Simulation summary

DFT (PBEsol) run on CsMnCl3 (R-3m) (remark: not the ground state) finished: lattice constant a = 7.203 Å, lattice constant c = 26.95 Å, density = 3.631 g/cm³, mean distance to the nearest neighbour = 2.718 Å [experiment: a = 7.29, c = 27.317 Å (diffraction), density = 3.49 g/cm³ (CsMnCl3 I (rhombohedral, 9-layer), X-ray density)]
DFT (r2SCAN) run on HfN3NbZr (I4mm, #107) finished: lattice constant a = 3.179 Å, lattice constant c = 13.63 Å, density = 9.752 g/cm³, mean distance to the nearest neighbour = 2.203 Å, shortest distance from Nb to its first shell of neighbours = 2.254 Å, longest distance from Nb to its first shell of neighbours = 2.349 Å